DFT-PBEsol predicts that a neutral Al vacancy defect (VAl) (site 1 of 6) in TaNbMo2Al12 (Pmmm) (32-atom supercell, referenced to the pure elements) has an E_form of 0.47 eV. SCAN predicts that a sheet of SnSb2Te4 (R-3m) (2 layers) has an E_vac − E_CBM of 4.37 eV. HSEsol predicts that an ultrathin sheet of GaAlTe2 (at an in-plane biaxial strain of -0.8%) (remark: doubtful) has an ionization potential of 5.89 eV. DFT-PBE predicts that a Cd substitutional on Al (CdAl) (5-fold site) in Al2O3 (R3m) (1 in every 14 substituted) has a net magnetic moment of the simulation cell (spin only) of 0.924 μB and a largest atomic spin magnetic moment of 0.196 μB. When undoped ZrSe2 (P-3m1) is measured, the band gap is 1.12 eV (single crystal, optical absorption). r2SCANh predicts that a Nb substitutional on Zr (NbZr) in ZrSe2 (P2_1/c) (25% Nb doping) (remark: doubtful) has a computed largest energy gap near the Fermi level of 0.814 eV and a computed highest occupied to lowest unoccupied eigenvalue gap of 0.814 eV. DFT-PBEsol predicts that Li11Mg (P-6m2) has a D(E) averaged from about 0.4 eV below to about 0.4 eV above EF of 0.451 states/eV per atom. DFT-PBEsol predicts that a Li substitutional on Co (LiCo) in a sheet of CoCl2 (14.3% Li doping) has a net magnetic moment of the simulation cell (spin only) of 19 μB and a largest atomic spin magnetic moment of 2.501 μB. r2SCAN+rVV10 predicts that GeSb2SeTe3 (R3m) (remark: doubtful) has an electron effective mass of 0.13 mₑ. PBE+D3(BJ) predicts that a sheet of SbGaSe2Te (C2/m) (1 layer) has a D(E) averaged from about 0.2 eV below to about 0.2 eV above EF of 0.313 states/eV per atom. DFT-PBE gives a Sn substitutional on Ti (Sn_{Ti}) in VTiCN (R3m) (25% Sn doping) a D(E) averaged from about 0.4 eV below to about 0.4 eV above EF of 0.497 states/eV per atom. PET-OMat-S (machine-learned potential) gives Cu2ICl (P-4m2) a V/N of 23.7 A^3/atom. PBE0@PBE gives a neutral S self-interstitial (S_{i}) in ZnCd2SSe2 (Cm) (supercell size: 30 atoms) a computed largest energy gap near the Fermi level of 2.265 eV and a computed highest occupied to lowest unoccupied eigenvalue gap of 2.265 eV. SCAN predicts that a Sc substitutional on Cr (ScCr) in rutile-type CrO2 (1 in every 8 substituted) (remark: doubtful: it includes the strain energy of another functional's geometry) has a substitution energy of -1.82 eV. In the lab, GaSe (phase not stated) shows an ionisation energy of 5.4 eV. HSE06@PBE predicts that an ultrathin sheet of δ-GaSe (P6_3mc) (2 ML) has an ionization potential of 5.86 eV. Experimentally, BAs (F-43m) has a volume of 13.63 Å³/atom (diffraction). DFT-PBEsol predicts that wurtzite BAs has a V/N of 13.5 A^3/atom. DFT-PBE gives a neutral O vacancy defect (VO) (site 3 of 3) in GeSi3O8 (Cmmm) (supercell size: 48 atoms) an average outward relaxation of the first-neighbor shell around the defect of 0.017 Å and a maximum host-atom displacement Δr_max of 0.205 Å. In experiments on MoCo2B4 (Immm), a = 3.013, b = 3.072, c = 12.524 Å (single crystal, 293 K, single-crystal X-ray diffraction, on the paper's own axes). DFT-r2SCAN predicts that MoCo2B4 (Immm) has a unit cell dimension a of 3.013 Å, a b lattice parameter of 3.048 Å, a c-axis lattice parameter of 12.38 Å, a mass density of 7.510 g/cm^3, a mean NN distance of 1.927 Å and a closest atom–atom distance of 1.785 Å. DFT-PBEsol gives the (001) surface of clinopyroxene MgGeO3 (C2/c) (7.6 Å film) a mean NN distance of 1.788 Å, a slab thickness d between the centres of the outermost atoms of 6.406 Å and a closest atom–atom distance of 1.683 Å. WC gives Mg2SnSiN4 (Pc) (remark: doubtful: it includes the strain energy of another functional's geometry) a formation enthalpy of -0.83 eV atom⁻¹. In the lab, undoped SrO (NaCl type, Fm-3m) shows a band gap of 6.0 eV (approximate). DFT-r2SCAN gives a neutral Sr vacancy defect (VSr) in rock-salt SrO (supercell size: 32 atoms) a computed largest energy gap near the Fermi level of 3.784 eV and a computed highest occupied to lowest unoccupied eigenvalue gap of 0.000 eV. In the lab, GaP (wurtzite, P63mc) shows a band gap of 2.13 eV (nanostructure, 4 K). PBEsol+D3(BJ) gives wurtzite GaP a computed lowest direct band-gap energy E_dir of 1.338 eV. optB88-vdW gives a (11-20)-oriented surface of Ga2PSb (R-3m) (t_film = 3.7 Å) a work function φ of 5.06 eV. DFT-PBEsol gives Hf3Ge4Si2 (C222) a mass density of 9.677 g/cm^3, a mean NN distance of 2.700 Å, a unit cell dimension a of 5.022 Å, a b lattice parameter of 8.683 Å, a c-axis lattice parameter of 6.943 Å and an average distance d_avg from Hf to the 10 nearest atoms of 2.834 Å. Experimentally, Te (P3121) has a work function of 4.73 eV (thermal work function). DFT-HSE06 predicts that a (10-11)-oriented surface of trigonal Te (P3_221) (t_film = 14.8 Å) has a work function φ of 4.71 eV.